## tetragonal TaVO₄ (I4₁md, tetragonal), ε_biax = -1% in the (001) plane
PBEsol results
volume: 10.7 Å³/atom

## hexagonal diamond Si, ε_biax = +2.4% in the (0001) plane
GW (G₀W₀@LDA) results
theoretical band gap: 0.95 eV
experimental value: unstrained Si (4-layer polytype, P63/mmc): band gap 1.2 eV (optical transmission)

## monoclinic ZnCd₂MgS₄ (Pm, monoclinic), ε_biax = -1.2% in the (001) plane
PBEsol results
hole mass (harmonic mean over directions): 0.455 m_e
energy relative to the unstrained cell: 1.838 meV/atom
mean in-plane stress, positive in tension: -1.079 GPa

## rhombohedral In₂SeS (R3m, rhombohedral), pressurized to 6 GPa
PBE+D3(BJ) results
change in volume: -12.27 %

## ilmenite TiNiO₃, -2.4% axial strain in the [11̄00] direction
rigid-ion Morse (force field) results
energy relative to the unstrained cell: 5.260 meV/atom
uniaxial stress, positive in tension: -6.843 GPa

## tetragonal Zr₃HfSe₈ (I4̄2m, tetragonal)
SevenNet-0 (machine-learned potential) results
energy of formation: -1.18 eV/atom

## Ge2HfSiN4O2 (P1), -1% uniaxial strain along [010]
PBE results
lattice constant a: 5.230 Å
lattice constant b: 5.655 Å
lattice constant c: 5.741 Å
density: 4.853 g/cm³
mean distance to the nearest neighbour: 1.766 Å
shortest distance from Ge to its first shell of neighbours: 1.781 Å

## Bi₂Sb₂STe₅, ultrathin sheet
HSE06@PBE results
theoretical band gap: 1.13 eV

## Pb3SnRu2O9 (P4/mmm)
PBE results
net moment: 0.25 μB/atom

## YSc2AlN4 (P2/m)
PET-OMAD-S (machine-learned potential) results
energy of formation: -1.69 eV/atom

## Co3Ni (P2/m), +1.5% uniaxial strain along [001]
r2SCAN results
net moment: 1.48 μB/atom

## rock-salt SnP
PW91 results
volume: 22.0 Å³/atom

## orthorhombic GaInN₂ (Pmn2₁, orthorhombic)
PBE0@PBE results
theoretical smallest direct gap: 1.954 eV
experimental value: In0.5Ga0.5N (alloy, wurtzite, P63mc): band gap 1.75 eV (film, 295 K, optical absorption)

## monoclinic FeAsS (P2₁/c, monoclinic), ε_biax = -1.5% in the (001) plane
r2SCAN results
energy relative to the unstrained cell: 8.327 meV/atom
mean in-plane stress, positive in tension: -6.423 GPa

## cubic Cr₂FeS₄ (Fd3̄m, cubic), pressurized to 5 GPa
r2SCAN results
theoretical band gap: 0.00 eV

## BaSrZrTiO6 (Pmmm), at 2 GPa
PBE results
mean electron mass: 0.62 m_e

## Ca5Ni2Zn (I4/mcm)
PBE results
volume: 26.5 Å³/atom

## ZrRu2Nb2N5 (Imm2), at 5 GPa
PBE results
longest distance from N to its first shell of neighbours: 2.301 Å
change in volume: -1.628 %

## tetragonal AlInSb₂ (P4̄m2, tetragonal), shear strain of +1.5% between the [001] and [110] directions
PET-MAD-S 1.6 (machine-learned potential) results
energy relative to the unstrained cell: 0.599 meV/atom
shear stress: 0.422 GPa

## monoclinic MnCd₄O₅ (C2/m, monoclinic)
PBE+U results
net moment: 0.50 μB/atom

## cubic In₂Au (Fm3̄m, cubic), ε_biax = -0.5% in the (001) plane
PBE results
theoretical band gap: 0.00 eV
experimental value: unstrained In2Au (Fm-3m): band gap 0 eV (a metal, no gap)

## rhombohedral ZnBe₃Se₄ (R3m, rhombohedral)
PBEsol results
lowest optical phonon at the zone centre (negative if imaginary): 52.60 cm⁻¹
mean electronic relative permittivity: 6.383
long-wavelength refractive index (mean over directions): 2.526
birefringence (extraordinary less ordinary index): 0.022

## trigonal Al₃P₂As (P3m1, trigonal)
GW (G₀W₀@PBE) results
theoretical band gap: 1.96 eV

## tetragonal SnGe₃ (P4̄m2, tetragonal), +2% axial strain in the [110] direction
PBEsol results
theoretical band gap: 0.00 eV